First-principles data

1. Ag2CuK3P2 in C2/m, #12: HSE06 calculated least direct gap 1.99 eV, density 3.66 g/cm³, energy above competing phases -2 meV/atom
2. LiSbS2 in Pnma, #62: HSE06 calculated least direct gap 2.40 eV
3. NiZnF6 in R-3, #148: HSE06 calculated least direct gap 3.70 eV
4. chalcopyrite MgSiAs2 in I-42d: HSE06 calculated least direct gap 1.81 eV [lab value: band gap 1.83 eV]
5. HgRb2F2 in P4/nmm, #129: HSE06 calculated least direct gap 2.29 eV
6. MoLiO2 in F-43m, #216: HSEsol calculated least direct gap 3.02 eV, density 6.40 g/cm³, energy above competing phases 47 meV/atom
7. Al2BAs3 in Cmc21: HSEsol calculated least direct gap 2.14 eV, density 4.20 g/cm³, energy above competing phases 107 meV/atom
8. CsPbCl3 in P213: HSE06 calculated least direct gap 4.09 eV
9. ScZn3RbS5 in R3m, #160: HSEsol calculated least direct gap 3.39 eV, energy above competing phases 17 meV/atom
10. Ba2Sr2Nb2O9 in P63/m: r²SCANh calculated least direct gap 5.01 eV, density 5.33 g/cm³, energy above competing phases 21 meV/atom
11. 2H delafossite CrCuO2: HSE06 calculated least direct gap 3.49 eV [lab value: CrCuO2 (R-3m): smallest direct gap 3.24 eV (powder, 295 K, diffuse reflectance)]
12. HfMgF6 in Fm-3m, #225: HSE06 calculated least direct gap 9.71 eV, density 4.14 g/cm³
13. AlZn2CuSe4 in I-4, #82: HSE06 calculated least direct gap 2.20 eV
14. BaGeTeO6 in P312, #149: PBE calculated least direct gap 3.13 eV
15. La3SbO3F3 in R-3m, #166: HSE06 calculated least direct gap 2.53 eV
16. V2O5 in I41, #80: r²SCAN+U calculated least direct gap 3.43 eV [lab value: V2O5 (Pmmn): smallest direct gap 2.3 eV (powder, diffuse reflectance)]
17. HP-Bi2O3 in P31c: HSE06 calculated least direct gap 2.63 eV [lab value: Bi2O3 (β, tetragonal, P-421c): band gap 2.58 eV]
18. AgRb3O in Pm-3m, #221: HSE06 calculated least direct gap 1.08 eV, density 3.55 g/cm³
19. CsFeTiO4 in Pna21: r²SCAN+U calculated least direct gap 3.43 eV
20. cubic perovskite HfEuO3: r2SCAN calculated least direct gap 0.77 eV
21. antifluorite SnCa2: r²SCANh calculated least direct gap 1.38 eV, density 3.08 g/cm³ [lab value: SnCa2 (Pnma): band gap 0.9 eV (298 K), density 3.47 g/cm³ (single crystal, 273 K)]
22. Cu6Na4O5 in P-62c, #190: r2SCAN calculated least direct gap 1.18 eV
23. Lu6TeO12 in R-3, #148: HSE06 calculated least direct gap 4.63 eV
24. BiPb3Rb3 in R3c, #161: HSE06 calculated least direct gap 1.24 eV
25. RbNaSe in Pnma: PBE calculated least direct gap 1.96 eV
26. Ag3SrBa2P3 in P-62m, #189: HSEsol calculated least direct gap 0.83 eV, density 5.85 g/cm³, energy above competing phases 36 meV/atom
27. TlLiO in R-3m, #166: HSE06 calculated least direct gap 2.04 eV
28. Lu2I3Cl3 in R32, #155: HSE06 calculated least direct gap 4.28 eV
29. FeCuRbF7 in C2, #5: r²SCAN+U calculated least direct gap 1.60 eV
30. MoHg2O5 in P-1, #2: HSE06 calculated least direct gap 3.09 eV
31. AuRb3Br2 in I4/mmm, #139: HSE06 calculated least direct gap 3.46 eV
32. CrMnNaCl6 in P-31c, #163: PBE calculated least direct gap 1.29 eV